Simulation summary

When BaSrTi2O6 [P4/mmm] is calculated with DFT-r2SCAN, the atomic volume is 12.4 Å³/atom. We ran DFT-PBE on MnNiH₄ [#65] and found that its net magnetization is 0.55 Bohr magnetons per atom. We ran DFT-PBE on TaWMo₂Si₈ [#119] (+1% biaxial strain in the (001) plane) and found that its atomic volume is 14.1 Å³/atom. We ran vdW-DF-cx on Fe₂Pt₂PdNi₃ [#25] (-4.5% uniaxial strain along [001], other dimensions held) and found that its average DOS within approximately ±0.2 eV of the Fermi level is 0.859 states/eV per atom, its spin polarization around the Fermi energy is -57.36 % and its largest local spin magnetic moment μ_spin is 2.943 μB. We ran DFT-r2SCAN on GeSi₃ [#115] and found that its atomic volume is 20.7 Å³/atom. We ran DFT-PBEsol on In2AsSb [Pmm2] (remark: doubtful) and found that its avg. Fermi velocity v_F is 10.08 10⁵ m/s. When PbZnSSe [P63mc] (on the lattice of PbCdSSe) is calculated with rev-vdW-DF2, the theoretical VBM–CBM gap is 0.87 eV. When a 2D sheet of InTe is calculated with WC (remark: without LO-TO splitting), the ω_max(Γ) is 212 cm^-1. Experiment gives TaAl3 (I4/mmm) a volume of 15.75 Å³/atom (293 K, diffraction). When TaAl₃ [#65] is calculated with EAM (force field) (remark: doubtful: it relaxed to a cell whose proportions differ from the given one's by over 8%), the atomic volume is 17.3 Å³/atom. We ran DFT-HSE06 on InAlCdO₄ [#160] and found that its theoretical minimum direct band gap is 2.530 eV. We ran SevenNet-l3i5+D3(BJ) (machine-learned potential) on NaInBr₄ [#156] and found that its minimum optical phonon frequency ω_min at the Γ point (imaginary modes negative) is 40.10 cm^-1. When FeN [#139] is calculated with DFT-PBEsol, the density is 7.180 g cm⁻³, the mean nearest-neighbour distance is 2.003 Å, the a is 2.840 Å, the cell parameter along the c axis is 4.006 Å and the ⟨d⟩ from the Fe site to its 6 NNs is 2.006 Å. When In₃SbTe₆ [#160] (on the lattice of Bi3SbTe6) is calculated with PBE+D3(BJ) (remark: doubtful), the average DOS within approximately ±0.2 eV of the Fermi level is 0.263 states/eV per atom. Experimentally, CaB2SnO6 (R-3) at ambient pressure has a volume of 10.96 Å³/atom (diffraction). We ran DFT-PBE on nordenskiöldine (CaB₂SnO₆) (at 12 GPa) and found that its atomic volume is 10.4 Å³/atom. When Cd₄S₂SeTe [#99] is calculated with rev-vdW-DF2, the average DOS within approximately ±0.2 eV of the Fermi level is 0.126 states/eV per atom. Experimentally, NiO (rocksalt (cubic), antiferromagnetic, Fm-3m) has an ordered moment of 1.77 μB (for Ni). We ran DFT-PBE on NiO [#36] and found that its average DOS within approximately ±0.4 eV of the Fermi level is 1.026 states/eV per atom and its largest local spin magnetic moment μ_spin is 1.030 μB.